Simulation summary

When Co2VAl (Fm-3m) is calculated with r2SCAN, the volume is 11.7 Å^3/atom. We ran r2SCAN on Heusler Cu2HfAl and found that its volume is 14.6 Å^3/atom. When tetragonal Sc2CoIn (P4/mmm, #123) is calculated with r2SCAN, the volume is 19.1 Å^3/atom. When tetragonal Hf4TiN4 (I4/m, #87) is calculated with r2SCAN, the volume is 12.4 Å^3/atom. We ran r2SCAN on LiYB (Cmcm) and found that its volume is 19.2 Å^3/atom. We ran r2SCAN on monoclinic Ba2VCl6 (P21/c, #14) and found that its volume is 27.9 Å^3/atom. We ran HSEsol on orthorhombic Ca3Ti2O7 (Cmc21, #36) and found that its volume is 11.6 Å^3/atom. We ran r2SCAN+rVV10 on tetragonal SrCaMg (P4/nmm, #129) and found that its volume is 38.9 Å^3/atom. We ran r2SCAN+rVV10 on trigonal V3WAl2C2 (P3m1, #156) and found that its volume is 12.1 Å^3/atom. In the lab, Fe2TiGa (Fm-3m) shows a volume of 12.54 Å³/atom (diffraction). When L21 Fe2TiGa is calculated with revTPSS, the volume is 11.9 Å^3/atom. When cubic Cd3ZnSe4 (P-43m, #215) is calculated with r2SCAN, the volume is 27.2 Å^3/atom. When orthorhombic Cd2SiO4 (Imma, #74) is calculated with r2SCAN, the volume is 12.0 Å^3/atom. When orthorhombic MgSiN2 is calculated with r2SCAN, the volume is 10.6 Å^3/atom. Experiment gives LaSb (Fm-3m) a volume of 34.35 Å³/atom (diffraction). We ran r2SCAN on rock-salt LaSb (Fm-3m) and found that its volume is 35.3 Å^3/atom. We ran r2SCAN+rVV10 on rhombohedral CuGeAsSe (R3m, #160) and found that its volume is 21.5 Å^3/atom. When AuScS2 (R-3m) is calculated with HSE06, the volume is 23.0 Å^3/atom.